Formula, Symmetry, Case, Method, Volume [A^3/atom], experimental value
B2 NiAl, Pm-3m, at 4.5 GPa, r²SCAN+rVV10, 11.4, NiAl (Pm-3m) at ambient pressure: volume 11.96 Å³/atom (diffraction)